Computed values

crystal & symmetry & system & functional & remark & result & experiment \\
\hline
CrVO4-type InPO4 & Cmcm & - & MS2 & doubtful: it includes the strain energy of another functional's geometry & formation energy from the elements -2.02 eV per atom & - \\
ordered Zr$_{0.5}$Ti$_{0.5}$O$_{2}$ & Pmma, No. 51 & (100)-oriented surface, slab thickness = 9.7 Å & HSE06 hybrid DFT & - & calculated energy gap 3.79 eV & bulk Zr0.5Ti0.5O2 (alloy, Pbcn): band gap = 3.65 eV (diffuse reflectance at room temperature) \\
FeTeS & P2$_{1}$/c, No. 14 & (010)-oriented surface, slab thickness = 11.8 Å & DFT (PBE) & doubtful & E$_{surf}$ 0.26 J/m² & - \\
MoSeTe & Pmn2$_{1}$, No. 31 & two-dimensional crystal, layer count 4 & r2SCAN meta-GGA & doubtful & ionization potential 5.04 eV & - \\